First-principles data

compound & symmetry & system & method & remark & result & measured \\
\hline
GeSiC2 & #160 & - & PET-OMAD-S (machine-learned potential) & - & enthalpy of formation 0.1 eV atom⁻¹ & - \\
InAg2 & #194 & - & PBEsol & - & N(E) within ~0.2 eV of E_F 0.246 states/eV per atom & - \\
Ge3C5 & #215 & - & PET-OMat-S (machine-learned potential) & - & enthalpy of formation 0.7 eV atom⁻¹ & - \\
W2SSe3 & - & 2D slab & SCAN & doubtful & electron affinity (EA) 3.9 eV & - \\
PdNa2C2 & #164 & - & HSE06@PBE & - & theoretical energy gap 1.6 eV & smallest direct gap 2.09 eV (powder, diffuse reflectance) \\
ZnMgGe2O6 & #146 & - & r2SCAN & - & harmonic average of the effective mass of holes over crystal directions 2.314 m_0 & - \\
Ti2SrBaO6 & #123 & +6.75% shear strain between [110] and [001] & HSEsol & - & theoretical energy gap 2.9 eV & Ba0.5Sr0.5TiO3 (alloy, Pm-3m): optical gap 3.2 eV (film, spin-coated at 8000 rpm on Si(100), annealed 850 C, reflectance Tauc plot) \\
FeNaAs2O7 & #5 & - & PBE+U & - & average volume per atom 13 Å³/atom & - \\
In3YN4 & #12 & - & PBEsol & - & average volume per atom 13 Å³/atom & - \\
Sn7C & #215 & -4.5% biaxial strain in the (001) plane & PET-OMat-S (machine-learned potential) & - & average volume per atom 30 Å³/atom & - \\
HfSSe & #156 & - & r2SCAN+D3(BJ) & - & a-axis lattice constant 3.683 Å; c-axis length 24.13 Å; calculated density 6.785 g/cm³; avg. NN distance r_NN 2.588 Å; minimum distance from Se to its nearest neighbors 2.648 Å; maximum distance from Se to its first-shell neighbors 2.662 Å & - \\
AlRbO2 & #227 & on the lattice of CsAlO2 & LDA & - & ν_H 0.307; polycrystalline longitudinal sound velocity 6.243 km s⁻¹; polycrystalline transverse sound velocity 3.294 km s⁻¹; Θ_D (elastic) 433.5 K & - \\
IrTiSe4 & #10 & - & LDA & doubtful: it includes the strain energy of another functional's geometry & enthalpy of formation -0.6 eV atom⁻¹ & - \\
CdMg3F8 & #221 & - & HSE06@PBE & - & theoretical energy gap 6.6 eV & - \\
PbBaF6 & #166 & - & HSE06 & - & theoretical energy gap 5.0 eV & - \\
TiO2 & #152 & - & GLLB-SC & - & theoretical energy gap 5.9 eV & TiO2 (anatase, I41/amd): band gap 3.2 eV \\